Simulation summary

Compound & Space group & System & measured & Method & Remark & Result \\
\hline
HfZr3O8 & P-4m2 & +6.75% shear strain between [001] and [110] & - & PBE0@PBE & - & calculated energy band gap 6.89 eV \\
Zr₂TaN₃ & P-3m1 & - & - & PET-OMat-S (machine-learned potential) & - & compression modulus 266 GPa \\
YGaAlN3 & C2/m & - & - & PET-OMAD-S (machine-learned potential) & - & compression modulus 163 GPa \\
TiGeO4 & Cmmm & - & - & PBEsol & doubtful & low-frequency dielectric constant 65.5 \\
NaPb3 & Pm-3m & - & - & PBE & doubtful & average Fermi velocity 5.981 10⁵ m/s \\
SnGeO2 & P4/nmm & -1.5% biaxial strain in the (001) plane & - & r²SCAN+rVV10 & - & strain component in the direction normal to (001) 0.845 % \\
InAl₂P₃ & P3m1 & (0001)-plane biaxial strain: -1.2% & - & PBEsol & - & unit-cell parameter a 3.914 Å; cell parameter along the c axis 9.786 Å; mass density 3.348 g/cm3; mean nearest-neighbour distance 2.383 Å; d_min(Al–first shell) 2.349 Å; d_max from Al to its first coordination shell 2.385 Å \\
FeZnSSe & Cm & +0.8% biaxial strain in the (001) plane & - & PBE & - & maximum atom-resolved spin moment 3.127 μ_B; elastic strain energy 0.853 meV per atom; average in-plane stress (σxx + σyy)/2 (tensile > 0) 0.914 GPa \\
FeCo2 & P-6m2 & +2.4% biaxial strain in the (0001) plane & - & LDA & - & D(E) averaged from about 0.2 eV below to about 0.2 eV above EF 1.751 states/eV per atom; spin polarization P close to the Fermi level 18.37 %; maximum atom-resolved spin moment 1.831 μ_B \\
rock salt MgO & - & - & volume 9.35 Å³/atom (300 K, diffraction) & r2SCAN & - & volume 9.3 Å3/atom \\
PbSnO₃ & Amm2 & -2% strain applied along the [001] axis & - & MACE-MPA-0 (machine-learned potential) & - & elastic strain energy 2.715 meV per atom; uniaxial tensile stress (negative in compression) -3.072 GPa \\
Li2Mn2Si2O7 & Ama2 & - & - & r2SCAN & - & maximum atom-resolved spin moment 4.570 μ_B \\
ordered MoS₁.₅Se₀.₅ & P2/m & - & - & GFN1-xTB (tight binding) & doubtful: it relaxed to a cell whose proportions differ from the given one's by over 8% & volume 18.5 Å3/atom \\
CeIr₃ & R-3m & - & - & PBEsol+SOC & doubtful: the average over energy may be far from the value at the Fermi level itself, and can even change the other way & D(E) averaged from about 0.4 eV below to about 0.4 eV above EF 1.907 states/eV per atom \\
CaCd2ZnO4 & Pm & Pm order with 62% unlike pairs & - & PBE & - & volume 16.0 Å3/atom \\
Si₂CO₆ & C2 & - & - & PBE & - & directional harmonic mean hole mass ⟨1/mh*⟩⁻¹ 2.696 m_0; polycrystalline shear modulus in the Voigt-Reuss-Hill approximation 65.33 GPa; Young's modulus E in the Hill approximation 154.6 GPa; νH 0.183; aggregate compressional wave velocity VP 7.711 km s⁻¹ \\
ZnN₄H₈Br₂ & C2/m & - & - & GLLB-SC & doubtful & directional harmonic mean hole mass ⟨1/mh*⟩⁻¹ 1.321 m_0 \\
NbS₂ & - & 2D sheet & - & PBE & - & mean nearest-neighbour distance 2.482 Å; separation of the outermost nuclei along the surface normal 3.122 Å; unit-cell parameter a 3.343 Å; Nb-site bond length averaged over the 6 nearest neighbours 2.482 Å \\
ZrSn4S10 & P-3m1 & +1.6% biaxial strain in the (0001) plane, other dimensions held & - & PET-OMat-S+D3(BJ) (machine-learned potential) & - & elastic strain energy 5.698 meV per atom; average in-plane stress (σxx + σyy)/2 (tensile > 0) 2.407 GPa \\
MgZnGe₂O₆ & R3 & - & - & rigid-ion Morse (force field) & - & volume 9.8 Å3/atom \\
CsLaMoO₅ & P4/nmm & at a pressure of 6 GPa & - & PBE & - & volume 17.0 Å3/atom \\
MgCd₂Mn₃Te₆ & P4/mmm & - & - & SCAN & - & D(E) averaged from about 0.4 eV below to about 0.4 eV above EF 0.196 states/eV per atom; spin polarization P close to the Fermi level 54.07 %; maximum atom-resolved spin moment 4.474 μ_B \\
In2AsSb & P3m1 & - & - & AM05 & without LO-TO splitting & top zone-centre optical mode 200 1/cm \\
Ag₂HfMoF₁₂ & Cmmm & - & - & rev-vdW-DF2 & doubtful: the gap is so narrow that the bands may be crossed or inverted & calculated minimum vertical band gap 0.072 eV \\